DFT results

Compound  Space group  System  Method  Remark  Maximum zone-center phonon frequency (no LO-TO splitting) [cm^-1]  experimental value
Al$_2$Ta  P6/mmm  -  RPBE  without LO-TO splitting  370  -
MgZnO$_2$  P$\bar{4}$m2  under +5.4% shear between [100] and [001]  LDA  without LO-TO splitting  561  -
SiGe  P$\bar{3}$m1  ε_[0001] = -4.5%, uniaxial  PBEsol  without LO-TO splitting  506  Si0.5Ge0.5 (diamond-type random alloy, Fd-3m): highest zone-centre phonon = 490 cm⁻¹ (film, 300 K, Raman scattering)
InGaAs$_2$  P3m1  -1.5% (0001) biaxial strain  PBE  without LO-TO splitting  237  -
Mg$_3$Zn$_5$Te$_8$  Pmm2  Pmm2 chemical order, 54% hetero-pairs  PET-MAD-S 1.6 (machine-learned potential)  without LO-TO splitting  278  -
MoSeTe  P$\bar{6}$m2  -  rVV10  without LO-TO splitting  316  -
In2Ga2SSe3  P3m1  -1% uniaxial strain along [11-20]  SevenNet-0+D3(BJ) (machine-learned potential)  without LO-TO splitting  267  -
Al$_2$NP  P3m1  under 5 GPa pressure  PET-OMat-S (machine-learned potential)  without LO-TO splitting  653  -